STe2Zn3 in Cm (+1.5% biaxial strain in the (010) plane) was studied in Stillinger-Weber (force field), where its mean atomic volume equals 25.9 Å³ per atom. Within GGA-PBEsol, Ge7Ir3 in Im-3m (+0.5% uniaxial strain along [001]) is found to have a mean atomic volume of 16.4 Å³ per atom. indium vanadate (InVO4) in I41/a (-0.75% uniaxial strain along [110]) was studied in GGA-PBEsol, where its mean atomic volume equals 10.9 Å³ per atom. As measured, unstrained InVO4 (Cmcm) has a volume of 13.53 Å³/atom (diffraction). SnSiO4 in P-3m1 was studied in rigid-ion Morse (force field), where its mean atomic volume equals 22.3 Å³ per atom. HfN6Ti5 in P2/m (-1.2% biaxial strain in the (001) plane) was studied in GGA-PBEsol, where its mean atomic volume equals 9.5 Å³ per atom. Within SevenNet-0+D3(BJ) (machine-learned potential), BiO6Sc3 in R3 is found to have a mean atomic volume of 12.6 Å³ per atom. Within EAM (force field), CsCl-type nickel monoaluminide is found to have a mean atomic volume of 13.3 Å³ per atom. In experiments on NiAl (Pm-3m), the volume is 11.96 Å³/atom (diffraction). GeSi3Y5 in P63/mcm was studied in r2SCAN meta-GGA, where its mean atomic volume equals 23.6 Å³ per atom. elpasolite cesium sodium lanthanum chloride in Fm-3m was studied in GGA-PBEsol, where its mean atomic volume equals 32.4 Å³ per atom. Within rev-vdW-DF2, Ge4SSe4Sn in C2/m (+1% biaxial strain in the (001) plane) is found to have a mean atomic volume of 23.9 Å³ per atom. Al2LaO6Sc in Imm2 (+3% biaxial strain in the (010) plane) was studied in PET-OMat-S+D3(BJ) (machine-learned potential), where its mean atomic volume equals 10.7 Å³ per atom. CdSe2Sn in R-3m was studied in MACE-MPA-0 (machine-learned potential), where its mean atomic volume equals 25.8 Å³ per atom.